First-principles data

1. Pb<sub>3</sub>Fe<sub>2</sub>Mn in #65: r2SCAN+rVV10 net spin moment 1.5 μB/atom
2. CoIrLaO<sub>6</sub> in #149: DFT-HSE06 net spin moment 0.3 μB/atom
3. AlGa<sub>2</sub>Mn<sub>6</sub> in #12: DFT-HSE06 net spin moment 2.5 μB/atom
4. TaMnBa<sub>2</sub>O<sub>6</sub> in #225: revTPSS net spin moment 0.4 μB/atom
5. karelianite (vanadium sesquioxide), uniaxial [11-20] strain of +2%: DFT-HSE06 net spin moment 0.8 μB/atom
6. MnMoO<sub>4</sub> (manganese molybdate) in #15: SCAN+rVV10 (remark: not the ground state) net spin moment 0.8 μB/atom
7. MnPtPd2 in P4/mmm: rMS-RPBEl net spin moment 1.1 μB/atom
8. Ir2VAl in Fm-3m, on the lattice of Mn2VAl: vdW-DF-cx net spin moment 0.4 μB/atom
9. Heusler GaMnCo<sub>2</sub>: DFT-PBEsol net spin moment 1.0 μB/atom; vs lab value: saturation moment per atom = 1.035 μB (5 K, magnetometry)
10. MnLiAgAsTe<sub>4</sub> in #82: DFT-HSE06 net spin moment 0.5 μB/atom
11. Zn<sub>3</sub>Ni<sub>7</sub> in #12, AFM, alternating (010) planes: DFT-PBEsol net spin moment 0.0 μB/atom
12. SnVS<sub>2</sub>Se<sub>2</sub> in #6, biaxially strained by +1.5% in the (100) plane: DFT (LDA) net spin moment 0.1 μB/atom
13. C<sub>12</sub>H<sub>24</sub>MnN<sub>6</sub>O<sub>2</sub>S<sub>4</sub> in #14, 4 GPa: r2SCAN+D3(BJ) net spin moment 0.1 μB/atom
14. PtFe<sub>2</sub> in #164, 10 GPa: optB86b-vdW net spin moment 2.0 μB/atom
15. Ag<sub>5</sub>CrP in #123: DFT-r2SCAN (remark: not the ground state) net spin moment 0.7 μB/atom
16. In<sub>2</sub>Co<sub>2</sub>Ir<sub>2</sub>ZrHf in #115: LDA (VWN) net spin moment 0.2 μB/atom